## alpha-germanium monosulfide
TPSS results
remark: doubtful: it includes the strain energy of another functional's geometry
energy of formation: -0.31 eV per atom
lab value: formation enthalpy = -69 kJ/mol (orthorhombic)

## cubic RuCoNiAl in F-43m, $\mathrm{v_{Al}}^{0}$ defect, 32-atom cell
DFT (PBEsol) results
density of states within about 0.4 eV of the Fermi level: 1.347 states/eV per atom
spin polarisation near the Fermi level: -13.38 %
net spin moment of the cell: 12.85 μB
largest spin moment on one atom: 1.057 μB

## LaMnSi in P4/nmm, (100) surface, 8.0 Å film
rVV10 results
work function: 3.18 eV
lab value: LaMnSi (P4/nmm): work function = 3.2 eV

## Ru2PSb in Pmn21, (100) surface, 9.4 Å film
DFT (PBE) results
surface energy: 1.15 J/m²

## 4H-silicon carbide, $\mathrm{B_{C}}$ defect (site 2 of 2), under -1% of biaxial strain in the (0001) plane, 1 in 16
DFT (LDA) results
remark: doubtful: it includes the strain energy of another functional's geometry
substitution energy: 2.14 eV

## Si2SnGe in P4/mmm
PET-OMAD-S (machine-learned potential) results
bulk modulus: 79 GPa

## trigonal Ga$_{6}$P$_{3}$As$_{2}$Sb in P3m1
SevenNet-0 (machine-learned potential) results
energy of formation: -0.32 eV per atom

## tetragonal BaZn$_{2}$Sn$_{2}$ in P4/nmm, (1 0 0) face, 9.5 Å film
DFT (PBEsol) results
mean distance to the nearest neighbour: 2.858 Å
distance between the film's outermost nuclei: 7.326 Å
shortest distance between two atoms: 2.636 Å